First-principles data

When a neutral La vacancy in LaHfNO2 (I212121) (30-atom cell) is calculated with HSE (remark: doubtful: a hybrid seldom loses a moment, so this one has probably kept a false state from its start), the calculated largest energy gap near the Fermi level is 3.713 eV, the calculated energy separation between the highest filled and lowest empty states is 0.000 eV, the M_tot per cell is 0.001 μB and the maximum local spin moment is 0.010 μB. Measurements on undoped LaHfNO2 (Pnma) find a band gap of 3.35 eV.

We ran GGA-PBEsol on a neutral In-on-Nb antisite (In_Nb) in InNbO4 (Pnc2) (24-atom cell) and found that its calculated largest energy gap near the Fermi level is 3.238 eV and its calculated energy separation between the highest filled and lowest empty states is 0.000 eV.

We ran B3LYP on Cs3RbK2Bi2 (P3m1) and found that its calculated largest energy gap near the Fermi level is 0.874 eV and its calculated energy separation between the highest filled and lowest empty states is 0.874 eV.

When a neutral S-site vacancy (V_S) (5-fold site) in RbLiCdS2 (C2/m) (30-atom cell) is calculated with TM, the calculated largest energy gap near the Fermi level is 1.458 eV and the calculated energy separation between the highest filled and lowest empty states is 1.458 eV.

We ran HSE on Sr4Al6O12S (I-43m) and found that its calculated largest energy gap near the Fermi level is 4.455 eV and its calculated energy separation between the highest filled and lowest empty states is 4.455 eV.

We ran r²SCAN on S at the Sb position (S_Sb) (8-fold site) in RbSb (P2_1/c) (1 in 16) and found that its calculated largest energy gap near the Fermi level is 0.481 eV and its calculated energy separation between the highest filled and lowest empty states is 0.481 eV. In the lab, undoped RbSb (phase not stated) shows a band gap of 0.88 eV.

When a neutral Zn-on-Hg antisite (Zn_Hg) (site 3 of 3) in CdHg6ZnS8 (P-42m) (32-atom cell) is calculated with HSE, the calculated largest energy gap near the Fermi level is 0.975 eV and the calculated energy separation between the highest filled and lowest empty states is 0.975 eV.

When AgZn2AlTe4 (I-42m) is calculated with SOGGA, the calculated largest energy gap near the Fermi level is 1.002 eV and the calculated energy separation between the highest filled and lowest empty states is 1.002 eV.

When S at the O position (S_O) (4-fold site) in orthorhombic CaGeO3 perovskite (1 in 24) is calculated with HSE, the calculated largest energy gap near the Fermi level is 3.014 eV and the calculated energy separation between the highest filled and lowest empty states is 3.014 eV.

When Au at the P position (Au_P) in Ag3PS4 (Pmn2_1) (1 in 4) is calculated with HSE, the calculated largest energy gap near the Fermi level is 1.216 eV and the calculated energy separation between the highest filled and lowest empty states is 0.267 eV. Measurements on undoped Ag3PS4 (Pmn21) find a band gap of 2.43 eV (powder, diffuse reflectance).

When Ge at the Si position (Ge_Si) in Hf3SiO8 (P-43m) (1 in 4) is calculated with HSE, the calculated largest energy gap near the Fermi level is 6.033 eV and the calculated energy separation between the highest filled and lowest empty states is 6.033 eV.

When a neutral Sr vacancy in SrGeN2 (I-42d) (32-atom cell) is calculated with GGA-PBEsol (remark: doubtful: the moment doesn't fit the electron count, so bands are partly filled on this k-mesh), the calculated largest energy gap near the Fermi level is 2.632 eV and the calculated energy separation between the highest filled and lowest empty states is 0.000 eV.